the RPA on the volume (on PBEsol's orbitals) predicts that tetragonal NaLaNb2O7 (space group I-4m2) has a RPA atomic volume of 14.69 Å^3/atom. r2SCAN+U predicts that K2FeCl5 (space group P4/mmm) has a V/N of 29.0 Å^3/atom. r²SCAN predicts that tetragonal Tl5Te3 (space group I4/mcm) has a density of 8.87 g/cm3, an energy relative to competing phases of -12 meV per atom, a cohesive energy per atom of 2.50 eV/atom and a density of states at the Fermi level of 0.32 per eV per atom. As measured, it has a density of 9.29 g/cm³ (Cr5B3 type, X-ray density, X-ray diffraction). r2SCAN+rVV10 gives trigonal CoF2 (space group P-3m1) (remark: the magnetic order is undecided) a maximum magnetic moment on an individual atom of 2.62 μB, a μ_0M of 0.00 T and an E(lowest non-FM order) − E(FM) of 0.0 meV per magnetic atom. Experimentally, CoF2 (P42/mnm) has an ordered moment of 2.57 μB (for Co, at a low temperature). r2SCAN+U predicts that rhombohedral Cs4KLiFe2F12 (space group R-3m) (remark: the magnetic order is undecided) has a net magnetic moment μ of 0.00 μ_B/atom. r2SCAN+rVV10 gives UNBr (space group Pmmn) a V/N of 24.7 Å^3/atom. When UNBr (P4/nmm) is measured, the volume is 20.61 Å³/atom (diffraction). r2SCAN+rVV10 gives tetragonal Bi2AlO4Br (space group P4/nbm) a ΔE_f of -1.88 eV/atom. HSEsol gives monoclinic KPrSiS4 (space group P21) a V/N of 25.3 Å^3/atom. GGA-PBE gives monoclinic Ni5Sb2 (space group C2/m) a density of 9.27 g/cm3, an energy relative to competing phases of 3 meV per atom, a cohesive energy per atom of 4.32 eV/atom and a density of states at the Fermi level of 0.80 per eV per atom. HSE gives monoclinic K2LaBiTe4 (space group P2/m) a V/N of 38.3 Å^3/atom. r²SCAN predicts that monoclinic Ag2Cr3NbS8 (space group C2) has a V/N of 19.3 Å^3/atom. r2SCAN+U gives monoclinic LiMn2O4 (space group C2/m) a maximum magnetic moment on an individual atom of 4.06 μB, a μ_0M of 1.24 T and an E(lowest non-FM order) − E(FM) of 9 meV per magnetic atom. r2SCAN+U predicts that orthorhombic FeAsO4 (space group Cmmm) has a maximum magnetic moment on an individual atom of 3.98 μB, a μ_0M of 0.00 T and an E(lowest non-FM order) − E(FM) of -16.2 meV per magnetic atom. Measurements on FeAsO4 (P21/c) find an ordered moment of 4.01 μB (for Fe, 4.2 K, time-of-flight neutron powder diffraction). r2SCAN+U predicts that monoclinic NiSbO4 (space group P2/c) has a theoretical band-gap energy of 0.33 eV. an optimally tuned hybrid (PBE-based, with a spin-orbit correction) gives orthorhombic RbCuO (space group Cmcm) a theoretical difference between the minimum direct gap and the fundamental gap with the optimally tuned hybrid functional of 0.05 eV. r2SCAN+rVV10 gives Cs2RbBiCl6 (space group P21/c) a bulk modulus K of 16 GPa. r2SCAN+U predicts that BaCo2O4 (space group I-4) has a density of 4.78 g/cm3 and a density of states at the Fermi level of 0.09 per eV per atom. r²SCAN predicts that HgRhF6 (space group R-3) has a ΔE_f of -1.68 eV/atom. r2SCAN+rVV10 predicts that Co5O8 (space group F-43m) has a density of 5.64 g/cm3, an energy relative to competing phases of 73 meV per atom, a cohesive energy per atom of 4.93 eV/atom and a density of states at the Fermi level of 0.76 per eV per atom. r²SCAN predicts that tetragonal Ca6Ir2Ge (space group I4/mcm) has a net magnetic moment μ of 0.12 μ_B/atom. r²SCAN gives orthorhombic Si7B6O23 (space group Ima2) a theoretical lowest direct bandgap of 6.69 eV. r²SCAN gives monoclinic YbCuGa3 (space group C2/m) a theoretical band-gap energy of 0.00 eV. HSE predicts that tetragonal AgZn2BS4 (space group I-4) has a theoretical lowest direct bandgap of 2.84 eV. HSE gives TlAlTe2 (space group P21/c) a theoretical band-gap energy of 1.96 eV. GGA-PBE gives NdTi3Sb4 (space group Fmmm) a rigidity modulus of 59 GPa and a Young's modulus of elasticity of 141 GPa. GGA-PBE gives tetragonal RbLiEu2F6 (space group P4/nmm) a V/N of 16.4 Å^3/atom. r²SCAN predicts that trigonal BaCaMg4P4 (space group P-3m1) has a rigidity modulus of 43 GPa and a Young's modulus of elasticity of 103 GPa. r2SCAN+D4 predicts that monoclinic HSBr (space group P21) has a density of 3.01 g/cm3 and an energy relative to competing phases of 132 meV per atom. LDA predicts that Co2AlSi2 (space group P-3m1) has a ΔE_f of -0.67 eV/atom. r²SCAN gives LaSb2 (space group Cmce) a net magnetic moment μ of 0.00 μ_B/atom. r2SCAN+rVV10 gives cubic K2LiCoCl6 (space group Fm-3m) a ΔE_f of -1.71 eV/atom. r²SCAN gives Tl2CaF4 (space group Pbam) a net magnetic moment μ of 0.00 μ_B/atom.